Calculated properties

Task: estimate the PBE0 result for ZnFeO2 (space group P-4m2).
Answer: mean atomic volume 12.1 Å³ per atom

Task: estimate the revTPSS result for TaRu3C (space group #221).
Answer: mean atomic volume 12.9 Å³ per atom

Task: estimate the rev-vdW-DF2 result for LiWN2 (space group #194).
Answer: mean atomic volume 9.6 Å³ per atom

Q: What does DFT-HSE06 give for KTiTaO5 (space group Pnma)?
A: The mean atomic volume is 14.2 Å³ per atom.

Task: estimate the DFT-r2SCAN result for YNiC2 (space group #38).
Answer: mean atomic volume 12.1 Å³ per atom

Task: estimate the DFT-r2SCAN result for MnPd7 (space group P-6m2).
Answer: mean atomic volume 15.0 Å³ per atom

Task: estimate the DFT-HSE06 result for Zn2Pt3O8 (space group #212).
Answer: mean atomic volume 11.7 Å³ per atom

Task: estimate the DFT-r2SCAN result for Al2O3 (alumina) (space group #63).
Answer: mean atomic volume 10.9 Å³ per atom
As measured, Al2O3 (R-3c) has a volume of 8.49 Å³/atom (diffraction).

Q: What does r2SCAN+rVV10 give for CuMgCdInTe4 (space group #82)?
A: The mean atomic volume is 31.9 Å³ per atom.

Task: estimate the DFT-PBEsol result for CaMnAlF7 (space group #10).
Answer: mean atomic volume 14.2 Å³ per atom

Task: estimate the r2SCAN+U result for BaTiV2O6 (space group #36).
Answer: mean atomic volume 14.5 Å³ per atom

Q: What does DFT-r2SCAN give for Bi2TeS2 (space group #166)?
A: The mean atomic volume is 30.2 Å³ per atom.

Q: What does DFT-r2SCAN give for Mg3Sb2 (magnesium antimonide) (space group #142)?
A: The mean atomic volume is 29.4 Å³ per atom.
Measurements on Mg3Sb2 (P-3m1) find a volume of 26.18 Å³/atom (diffraction).

Q: What does HSE06+D3 give for NbMoTcS6 (space group #1)?
A: The mean atomic volume is 16.8 Å³ per atom.

Q: What does DFT-r2SCAN give for Cd2Sn2GeTe3Se2 (space group #160)?
A: The mean atomic volume is 30.6 Å³ per atom.

Task: estimate the DFT-r2SCAN result for Pa2Fe3Co (space group Cmcm).
Answer: mean atomic volume 15.4 Å³ per atom

Q: What does DFT-r2SCAN give for MgSc2Hf2TiN6 (space group C2/m)?
A: The mean atomic volume is 11.0 Å³ per atom.

Task: estimate the DFT-r2SCAN result for platinum cobaltate delafossite.
Answer: mean atomic volume 10.2 Å³ per atom

Q: What does DFT-PBEsol give for ordered Zr0.75Ti0.25Pt (space group #1)?
A: The mean atomic volume is 18.0 Å³ per atom.

Task: estimate the DFT-r2SCAN result for pyrochlore Ca2Ru2O7.
Answer: mean atomic volume 12.1 Å³ per atom

Task: estimate the DFT-r2SCAN result for Cs3Ag (space group #63).
Answer: mean atomic volume 85.7 Å³ per atom

Task: estimate the DFT-PBEsol result for CaZn2Ga2Ge2 (space group #164).
Answer: mean atomic volume 20.0 Å³ per atom

Task: estimate the DFT-r2SCAN result for V2W2FeB4 (space group C2/m).
Answer: mean atomic volume 9.8 Å³ per atom

Q: What does DFT-HSE06 give for La4Bi2O9 (space group #1)?
A: The mean atomic volume is 19.9 Å³ per atom.

Q: What does r2SCAN+rVV10 give for Y15Bi4Mg5AsSe15 (space group #166)?
A: The mean atomic volume is 25.2 Å³ per atom.

Q: What does r2SCAN+U give for Mn2IrO6 (space group #136)?
A: The mean atomic volume is 10.0 Å³ per atom.

Q: What does r2SCAN+rVV10 give for KAl3SnP4 (space group #156)?
A: The mean atomic volume is 23.3 Å³ per atom.

Q: What does r2SCAN+rVV10 give for InPSe2S2 (space group #2)?
A: The mean atomic volume is 24.7 Å³ per atom.

Task: estimate the DFT-r2SCAN result for In9O8 (space group #225).
Answer: mean atomic volume 17.4 Å³ per atom

Q: What does r2SCAN+rVV10 give for TiO2 (titanium dioxide) (space group #224)?
A: The mean atomic volume is 12.4 Å³ per atom.
Measurements on TiO2 (P42/mnm) find a volume of 10.39 Å³/atom (300 K, diffraction).

Q: What does r2SCAN+rVV10 give for AgGaGeSiP4 (space group I-4)?
A: The mean atomic volume is 19.9 Å³ per atom.

Q: What does DFT-r2SCAN give for CsKPdC2 (space group #156)?
A: The mean atomic volume is 27.0 Å³ per atom.